First-principles data

* Al4AsS3 [I4/mmm]: DFT (r2SCAN) volume per atom 17.3 A^3/atom
* AlWTi2 [P4/mmm]: r2SCAN-L volume per atom 16.1 A^3/atom
* Hg3NBr3 [Pm]: AM05 volume per atom 25.9 A^3/atom
* Cd2Zn2SeS3 [P1]: hybrid DFT (HSE06) volume per atom 22.6 A^3/atom
* InCdRbBr6 [P312]: r2SCAN+D3(BJ)-ATM volume per atom 35.9 A^3/atom
* Fe7Mn [Fm-3m]: r2SCAN+rVV10 volume per atom 12.3 A^3/atom
* Ni10PtFe [C2/m], -1.6% uniaxial strain along [010]: HISS volume per atom 11.7 A^3/atom
* NiAl (nickel monoaluminide) [P63/mmc]: DFT (r2SCAN) volume per atom 13.8 A^3/atom; vs expt.: NiAl (Pm-3m): volume 11.96 Å³/atom (diffraction)
* HgPtTi [P4/nmm]: SG4 volume per atom 17.3 A^3/atom
* ZnCuCdAu [F-43m]: MS2 volume per atom 15.2 A^3/atom
* rhombohedral graphite (carbon) [R-3m], -2.4% biaxial strain in the (0001) plane: rev-vdW-DF2 volume per atom 8.3 A^3/atom; vs expt.: unstrained C (R-3m): volume 8.74 Å³/atom (diffraction)
* AlB3N4 [P-4m2], +1.2% biaxial strain in the (001) plane: DFT (r2SCAN) volume per atom 7.0 A^3/atom
* LaYRhCu [Amm2]: DFT (PBEsol) volume per atom 21.8 A^3/atom
* cubic distrontium silicide: DFT (r2SCAN) volume per atom 37.0 A^3/atom; vs expt.: Sr2Si (Pnma): volume 33.35 Å³/atom (diffraction)
* Cd3Mg2S4Se [Imm2], -0.75% biaxial strain in the (001) plane: r2SCAN-L volume per atom 24.8 A^3/atom
* Bi2O2S (bismuth oxysulfide) [P-3m1]: hybrid DFT (HSE06) volume per atom 18.3 A^3/atom
* tetragonal scheelite bismuth vanadate, -1.5% biaxial strain in the (110) plane: PET-OMAD-S+D3(BJ) (machine-learned potential) volume per atom 12.1 A^3/atom; vs expt.: unstrained BiVO4 (Pbcn): volume 13.51 Å³/atom (diffraction)
* Al3NPAs [P3m1]: WC volume per atom 17.6 A^3/atom
* Ru3VO8 [Immm]: GFN1-xTB (tight binding) volume per atom 10.2 A^3/atom
* InLaOSe2 [Aem2]: DFT (r2SCAN) volume per atom 23.2 A^3/atom
* Sb3GaP4 [Pm]: DFT (PBEsol) volume per atom 24.9 A^3/atom
* Au10WMo [C2/m]: DFT (r2SCAN) volume per atom 17.5 A^3/atom
* AlIn3Sb3As [Pmm2]: r2SCAN+SOC volume per atom 31.7 A^3/atom
* zinc-blende ZnS: DFT (r2SCAN) volume per atom 19.6 A^3/atom; vs expt.: volume 19.84 Å³/atom (diffraction)